First-principles data

HSE06 gives ordered ZnSe0.5Te0.5 in P3m1, #156 a theoretical E_g of 1.6 eV. In experiments on ZnSe0.5Te0.5 (alloy, F-43m), the band gap is 2.12 eV.

HSE06 predicts that YMg5 in Cmmm, #65 (+1.2% shear deformation between [001] and [100]) has a theoretical E_g of 0.0 eV.

DD-RSH-CAM gives CdPdF6 in R-3, #148 a theoretical E_g of 7.2 eV.

HISS predicts that V2MgSe4 in C2/m, #12 (remark: doubtful: a missing or small moment may come from starting with too little spin, or none) has a theoretical minimum direct energy gap of 0.612 eV.

r2SCAN predicts that TaHf3C4 in I4/mmm, #139 has a volume of 12 Å³ per atom.

HISS gives CuTi3N2 in P63/mmc, #194 an electronic density of states near the Fermi level (within about 0.4 eV) of 0.411 states/eV per atom.

PBEsol gives CaSiAs2 in I-42d, #122 a m_e* of 0.45 m0.

r2SCAN gives Co3AgC in Pm-3m (remark: doubtful) a lowest zone-center optical phonon frequency (negative if imaginary) of 138.5 1/cm.

LDA gives Sn2Cu2Ni in P-6m2, #187 a volume of 16 Å³ per atom.

r2SCAN+rVV10 gives ZnAg2SiTe4 in I-4, #82 a theoretical E_g of 1.1 eV.

optB86b-vdW gives V5Mo3 in P4/mmm (on the lattice of Ta5Mo3) an electronic density of states near the Fermi level (within about 0.2 eV) of 1.436 states/eV per atom.

PET-OMAD-S (machine-learned potential) predicts that BiSrBaBr in R-3m, #166 has a ΔH_f of -1.5 eV per atom.

r2SCAN predicts that rhombohedral antimony (+3% (10-10) biaxial strain, out-of-plane dimension fixed) has a lowest zone-center optical phonon frequency (negative if imaginary) of 112.3 1/cm.

HSE12s gives 1T-tin diselenide a theoretical minimum direct energy gap of 1.852 eV. In the lab, SnSe2 (P-3m1) shows a smallest direct gap of 1.62 eV (CdI2 type (C6), direct transition, optical absorption).

vdW-DF-cx gives Ba4SbTe2Cl in I4/mmm, #139 a lowest zone-center optical phonon frequency (negative if imaginary) of 40.79 1/cm.

HSE06 gives CuTaHf in P4/nmm, #129 a volume of 17 Å³ per atom.

MACE-MPA-0 (machine-learned potential) gives MoTiCN in Pmm2, #25 a lowest zone-center optical phonon frequency (negative if imaginary) of 155.6 1/cm.

HSE06 predicts that Mo4Ta in R-3m, #166 has a ΔH_f of -0.1 eV per atom.

LDA gives Mo2TiN in P4/nmm, #129 an electronic density of states near the Fermi level (within about 0.2 eV) of 0.580 states/eV per atom.

PBEsol gives 3R-copper aluminum oxide ([0001] axis strained uniaxially by -1%) (remark: without LO-TO splitting) a highest-frequency Γ mode without LO–TO splitting of 770 1/cm. Measurements on unstrained CuAlO2 (delafossite, R-3m) find a highest zone-centre phonon of 767 cm⁻¹ (powder, Raman spectroscopy).

rMS-RPBEl gives TiSc2N3 in P-3m1, #164 an electronic density of states near the Fermi level (within about 0.2 eV) of 0.223 states/eV per atom.

r2SCAN+rVV10 predicts that Ni3Nb in Pm-3n, #223 has an electronic density of states near the Fermi level (within about 0.2 eV) of 0.900 states/eV per atom.

HSE06 gives Pd2ZrLa in P4/mmm, #123 a theoretical E_g of 0.0 eV.

CAM-B3LYP gives Ruddlesden–Popper TiLaNaO4 a theoretical E_g of 7.1 eV.